{"formula": "InNbHf2", "sg": "Fm-3m", "case": "(331) slab", "xc": "r2SCAN meta-GGA", "E_vac − EF [eV]": 4.13}
{"formula": "FeAl2O4", "sg": "I41/amd", "xc": "r2SCAN+U", "formation energy [eV/atom]": -2.86, "experiment": "FeAl2O4 (Fd-3m): formation enthalpy = -470 kcal/mol, or -2.91 eV/atom (298 K)"}
{"formula": "Bi3ScO6", "sg": "Ia-3", "xc": "r2SCAN meta-GGA", "mean atomic volume [Å³ per atom]": 15.8}
{"formula": "BaGe2P2", "sg": "P4_2mc", "xc": "HSE06 hybrid DFT", "computed energy band gap [eV]": 1.25}
{"formula": "InNaSe2", "sg": "R-3m", "xc": "r2SCAN meta-GGA", "magnetic moment per atom [μB per atom]": 0.00}
{"formula": "SnZn2Zr", "sg": "P4/mmm", "case": "(221) slab", "xc": "r2SCAN meta-GGA", "E_vac − EF [eV]": 4.12}
{"formula": "cubic perovskite CsCaBr3", "sg": "Pm-3m", "xc": "r2SCAN+rVV10", "modulus of rigidity [GPa]": 14, "modulus of elasticity [GPa]": 35}
{"formula": "Nb2Ta3B6", "sg": "Cmmm", "xc": "r2SCAN meta-GGA", "formation energy [eV/atom]": -0.85}
{"formula": "SrNaP", "sg": "P-62m", "xc": "r2SCAN meta-GGA", "formation energy [eV/atom]": -0.99}
{"formula": "CoMn3Ge", "sg": "P2_13", "xc": "r2SCAN meta-GGA", "modulus of rigidity [GPa]": 69, "modulus of elasticity [GPa]": 174}
{"formula": "La3CuSnSe7", "sg": "P63", "case": "light: 520, lifetime: 1, gap: HSE06, bands: semilocal, shift: -0.53", "xc": "AMSET (on r2SCAN's bands)", "remark": "with an input set by hand", "electron mobility in the cell [cm²/(V s)]": 13.8, "hole mobility in the cell [cm²/(V s)]": 8.7}
{"formula": "Nb3Sb2Te5", "sg": "I-43m", "xc": "G0W0 from HSE06 with spin-orbit coupling", "E_inv (G0W0, negative for inverted bands) [eV]": 1.43, "G0W0 class margin [eV]": 1.43}
{"formula": "RuMn4W5", "sg": "P4/mmm", "case": "(101) slab", "xc": "r2SCAN meta-GGA", "specific surface energy [J/m²]": 2.71}
{"formula": "Ga2AgNaO4", "sg": "P2_1", "case": "no spin", "xc": "r2SCAN meta-GGA", "mean atomic volume [Å³ per atom]": 13.4}
{"formula": "CoAl2O4", "sg": "Fd-3m", "case": "start: r²SCAN", "xc": "G0W0 from r2SCAN", "Eg (G0W0/r2SCAN) [eV]": 5.03, "minimum spin-conserving direct band gap (r2SCAN+G0W0) [eV]": 5.19, "CBM exchange splitting ΔEex (G₀W₀/r²SCAN) [eV]": 0.00, "spin splitting ΔE_VBM (G₀W₀/r²SCAN) [eV]": 0.00, "experiment": "CoAl2O4 (Fd-3m): band gap = 3.9 eV (powder, nanostructure, diffuse reflectance)"}
{"formula": "m-ZrO2", "xc": "r2SCAN, quasi-harmonic to first order", "mean linear thermal expansion coefficient at 300 K from r2SCAN [ppm/K]": 6.1, "mean linear CTE (300–1000 K, r2SCAN) [ppm/K]": 7.3, "thermodynamic Gruneisen parameter γth at T = 300 K from the r2SCAN meta-GGA": 1.26, "isochoric temperature derivative of pressure at 300 K from r2SCAN [MPa/K]": 3.34, "r2SCAN lattice thermal expansion coefficient (1/a)(da/dT) at 300 K [ppm/K]": 5.7, "linear thermal expansion coefficient along the b axis at 300 K (r2SCAN) [ppm/K]": 1.9, "experiment": "linear thermal expansion coefficient = 8 10⁻⁶/K (monoclinic, 298 to 1353 K), linear thermal expansion coefficient = 8 10⁻⁶/K (monoclinic (baddeleyite), 293 to 1353 K)"}
{"formula": "Sn2AgTe3", "sg": "Immm", "case": "(103) slab", "xc": "r2SCAN meta-GGA", "specific surface energy [J/m²]": 0.24}
{"formula": "Al4C2SeS", "sg": "I-4", "xc": "derived from r2SCAN and from AFQMC on cohesion (with the RPA's size correction)", "atomization energy per unit volume calculated with AFQMC [eV/Å³]": 0.319}
{"formula": "HfTe5", "sg": "Cmcm", "xc": "rev-vdW-DF2", "mean atomic volume [Å³ per atom]": 33.3, "experiment": "volume = 32.95 Å³/atom (diffraction)"}
{"formula": "TiPo", "sg": "P6_3/mmc", "xc": "r2SCAN meta-GGA", "magnetic moment per atom [μB per atom]": 0.00}
{"formula": "LiCuPO4", "sg": "I-4", "xc": "r2SCAN+U", "formation energy [eV/atom]": -2.08}
{"formula": "fluorite-type BaF2", "case": "(111) slab", "xc": "r2SCAN+rVV10", "E_vac − E_VBM [eV]": 7.67}
{"formula": "AlBa3F9", "sg": "Pnma", "xc": "r2SCAN meta-GGA", "modulus of rigidity [GPa]": 21, "modulus of elasticity [GPa]": 56}
{"formula": "SnTl2As2Se6", "sg": "P-3", "xc": "r2SCAN+rVV10", "modulus of rigidity [GPa]": 15, "modulus of elasticity [GPa]": 38}
{"formula": "NiYSi", "sg": "Pnma", "xc": "r2SCAN meta-GGA", "ρ [g/cm^3]": 5.73, "E_hull (compound itself excluded from the hull) [meV per atom]": 9, "E_coh [eV/atom]": 5.31, "density of states at the Fermi energy [per eV per atom]": 0.55}
{"formula": "AlZnSbTe", "sg": "R3m", "xc": "r2SCAN+rVV10", "mean atomic volume [Å³ per atom]": 28.7}
{"formula": "CoTi10As5", "sg": "I422", "xc": "r2SCAN meta-GGA", "modulus of rigidity [GPa]": 80, "modulus of elasticity [GPa]": 204}
{"formula": "PdMnO4", "sg": "Cmmm", "xc": "r2SCAN+U", "largest site-resolved magnetic moment [Bohr magnetons]": 2.53, "μ0M [T]": 0.00, "spin polarization ratio at the Fermi energy (absolute value) [%]": 0.00, "energetic preference for ferromagnetism over the lowest-lying alternative ordering [meV per magnetic atom]": -4}
{"formula": "Ni4ThDy", "sg": "Pmmm", "case": "(111) slab", "xc": "r2SCAN meta-GGA", "E_vac − EF [eV]": 3.49}
{"formula": "Na5Hf2F13", "sg": "C2/m", "xc": "r2SCAN meta-GGA", "ρ [g/cm^3]": 4.55, "E_hull (compound itself excluded from the hull) [meV per atom]": -14, "E_coh [eV/atom]": 5.08}
{"formula": "ordered BeTe0.5Se0.5", "sg": "I-42d", "xc": "a learned potential, quasi-harmonic to first order, on a structure that the potential relaxed and DFT didn't", "coefficient of linear thermal expansion parallel to c at 300 K (machine learning force field) [ppm/K]": 7.4}
{"formula": "RuFeNd", "sg": "Imma", "case": "(101) slab", "xc": "r2SCAN meta-GGA", "E_vac − EF [eV]": 2.68}